First-principles data

compound  symmetry  case  theory  remark  calculated E_g [eV]  measured
RbCsAg2Au2P2  C2  -  DFT (r2SCAN)  -  1.19  -
SbI3Br2Cl6  P-1  -  r²SCAN+D4  -  1.35  -
Lu2Ga2SiGe3O14  C2/m  -  hybrid DFT (HSE06)  -  3.50  -
NbTi3Si2Ge2  Pm  -  DFT-PBEsol  -  0.00  -
Hf3VN4  Pmmm  with the lattice vectors of Hf3TiN4  hybrid DFT (HSE06)  -  0.00  -
Cs2CaCdSb2  P-4m2  -  hybrid DFT (HSE06)  -  1.24  -
BaCaBeSb2  Cmc21  (100) biaxial strain, ε_∥ = +1.6%, ε_⊥ = 0  r²SCAN+D3(BJ)-ATM+SOC  -  0.34  -
In4SeS3  Pm  -  rVV10  -  0.23  -
Ag6BiSb  Pmm2  -  hybrid DFT (HSE06)  -  0.00  -
nitrogen  C2/c  under uniaxial strain of +1% in the [001] direction  rev-vdW-DF2  -  7.23  N2 (Pa-3): optical gap = 8.5 eV (film, 6 K, VUV absorption)
WSTe  P-3m1  +2.4% biaxial strain in the (0001) plane  HSE06+D3(BJ)  -  0.60  -
Ga5As4Sb  I-4m2  -  hybrid DFT (HSE06)  -  0.90  -
MgZrTeO6  P312  +1% biaxial strain in the (11-20) plane  DD-RSH-CAM  -  5.98  -
beta-beryllium oxide  -  -  hybrid DFT (HSE06)  -  9.10  BeO (P63mc): band gap = 10.6 eV
AcScWO6  P312  -  WC  -  3.39  -
rhombohedral aluminum carbide  -  (10-10) biaxial strain, ε_∥ = +2%, ε_⊥ = 0  hybrid DFT (HSE06)  -  2.01  unstrained Al4C3 (R-3m): band gap = 3.0 eV (approximate value)
W3Pt6Co2Cu  Cmmm  -  PBEsol+DMFT  -  0.00  -
MgIr2Sn2  P-3m1  -1.5% biaxial strain in the (11-20) plane  hybrid DFT (HSE06)  -  0.00  -
SrCuO6I  P312  under uniaxial strain of +1.5% in the [1-100] direction  hybrid DFT (HSE06)  doubtful: two programs disagree under PBEsol  2.66  -
magnesium selenide  P4/nmm  -  rev-vdW-DF2  -  1.92  MgSe (zinc blende, F-43m): band gap = 4.05 eV (300 K)
CuPt-ordered GaAlAs2  -  external pressure of 1.5 GPa  hybrid DFT (HSE06)  -  1.87  -
LiYPtSn  F-43m  -  DFT (r2SCAN)  -  0.87  -
calcium thioaluminate  Cccm  -  DD-RSH-CAM  -  5.66  CaAl2S4 (Fddd): band gap = 4.83 eV (single crystal, 13 K, optical absorption)
Sc2SnSe4  Fd-3m  -  DFT-PBEsol  -  0.52  -
Ba3Lu4O9  R3  under +2.25% shear between [1-100] and [0001]  hybrid DFT (HSE06)  -  5.00  unstrained Ba3Lu4O9 (R3): band gap = 5.64 eV (powder, diffuse reflectance)
Cd4HgS2Se3  R3m  -  DFT (r2SCAN)  -  0.49  -
Y10PN  P2/m  under biaxial strain of +2% in the (001) plane  DFT-PBEsol  -  0.00  -
zinc silicon nitride  R-3m  under uniaxial strain of +1% in the [0001] direction  DD-r²SCANH  -  3.99  -
Mn3Pb  P4mm  with the lattice vectors of Mn3Sn  PBEsol+DMFT  -  0.00  -
HfTiSb  P4/nmm  -  DFT-PBEsol  -  0.00  -
Ba2ZrTiN4  P4mm  +1.2% biaxial strain in the (001) plane  DD-RSH-CAM  -  2.38  -
PtSSe  P2/m  -  HSE06+D3(BJ)  doubtful: it relaxed to a cell whose proportions differ from the given one's by over 8%  0.00  -